TaVH$_4$ (I4$_1$/amd) by r²SCAN -> atomic volume 7.1 Å³/atom
SrB$_2$S$_4$ (I422) by r2SCAN+rVV10 -> atomic volume 19.2 Å³/atom [observed: SrB2S4 (R-3): volume = 21.93 Å³/atom (diffraction)]